DFT results

| formula | symmetry | system | method | thermodynamic driving force for aqueous decomposition at pH 7 and a potential of 1.23 V [eV atom⁻¹] | mole fraction of constituent elements other than O and H leached or evolved as gas at 1.23 V, pH 7 [%] | volume ratio of oxygen-containing solid products to the parent phase at pH 7 and 1.23 V |
|---|---|---|---|---|---|---|
| half-Heusler MgPdSb | F-43m | pH: 7 | a Pourbaix diagram (r2SCAN, with tabulated energies of ions and oxides) | 3.46 | 17 | 1.2 |
| Mg2 Pd2 Sn1 | No. 166 | pH: 7 | a Pourbaix diagram (r2SCAN, with tabulated energies of ions and oxides) | 3.55 | 40 | 1.0 |
| LiMg2Ga | Fm-3m | pH: 7 | a Pourbaix diagram (r2SCAN, with tabulated energies of ions and oxides) | 5.49 | 75 | 0.4 |
| Be2VO3F3 | C2 | pH: 7 | a Pourbaix diagram (r2SCAN, with tabulated energies of ions and oxides) | 0.18 | 50 | 1.3 |
| Br1 La1 N2 Th1 | No. 156 | pH: 7 | a Pourbaix diagram (r2SCAN+rVV10, with tabulated energies of ions and oxides) | 3.01 | 80 | 0.4 |
| Ca1 Cu3 Zn2 | No. 65 | pH: 7 | a Pourbaix diagram (r2SCAN, with tabulated energies of ions and oxides) | 2.93 | 50 | 0.7 |
| In1 Mg2 | No. 141 | pH: 7 | a Pourbaix diagram (r2SCAN, with tabulated energies of ions and oxides) | 5.81 | 67 | 0.9 |
| Ba3Ge2C6H3 | No. 160 | pH: 7 | a Pourbaix diagram (r2SCAN, with tabulated energies of ions and oxides) | 4.28 | 100 | 0.0 |
| fluorite-type PtGa2 | Fm-3m | pH: 7 | a Pourbaix diagram (r2SCAN, with tabulated energies of ions and oxides) | 3.13 | 0.0 | 1.6 |
| Bi1 S3 Sc1 | No. 62 | pH: 7 | a Pourbaix diagram (r2SCAN, with tabulated energies of ions and oxides) | 5.06 | 60 | 0.6 |
| Al6 Li2 Pt3 | No. 164 | pH: 7 | a Pourbaix diagram (r2SCAN, with tabulated energies of ions and oxides) | 4.59 | 18 | 2.3 |
| Au1 Pt1 Sc2 | No. 123 | pH: 7 | a Pourbaix diagram (r2SCAN, with tabulated energies of ions and oxides) | 3.94 | 0.0 | 1.2 |